Calculated properties

Task: estimate the PBE+D3(BJ) result for W2ZrS6 (P3m1) (biaxially strained by -1% in the (0001) plane).
Answer: volume 18.1 Å3/atom

Q: What does EAM (force field) give for AgCuAl2 (P2/m) (biaxially strained by -1.2% in the (001) plane) (remark: doubtful: it relaxed to a cell whose proportions differ from the given one's by over 8%)?
A: The volume is 15.4 Å3/atom.

Task: estimate the Stillinger-Weber (force field) result for Cd6SSe2Te3 (P3m1).
Answer: volume 30.2 Å3/atom

Q: What does MACE-MPA-0+D3(BJ) (machine-learned potential) give for Ga2TeSe (P-6m2)?
A: The volume is 26.9 Å3/atom.

Q: What does PBE give for Pt2PdNiSi4 (Pm) (at 10 GPa)?
A: The volume is 13.8 Å3/atom.

Q: What does AM05 give for GaAl5N6 (R3)?
A: The volume is 10.6 Å3/atom.

Task: estimate the vdW-DF-C09 result for TiWO4 (I-4m2).
Answer: volume 10.8 Å3/atom

Measurements on CsNiI3 (P63/mmc) find a volume of 36.41 Å³/atom (100 K, diffraction).
Q: What does PBEsol give for CsNiI3 (P63/mmc)?
A: The volume is 33.7 Å3/atom.